Computed values

Q: What does DFT-PBEsol give for orthorhombic ZrPdAl [Amm2]?
A: The G-modulus is 78 GPa and the tensile modulus is 200 GPa.

Task: estimate the DFT-r2SCAN result for ThSe [Fm-3m].
Answer: G-modulus 30 GPa and tensile modulus 82 GPa

Task: estimate the DFT-r2SCAN result for orthorhombic Mn11Sn8 [Pnma].
Answer: G-modulus 25 GPa and tensile modulus 62 GPa

Q: What does DFT-r2SCAN give for AlB2-type scandium diboride?
A: The G-modulus is 204 GPa and the tensile modulus is 455 GPa.
Experiment gives ScB2 (P6/mmm) a Young's modulus of 480 GPa (experiment quoted from Levchenko et al.).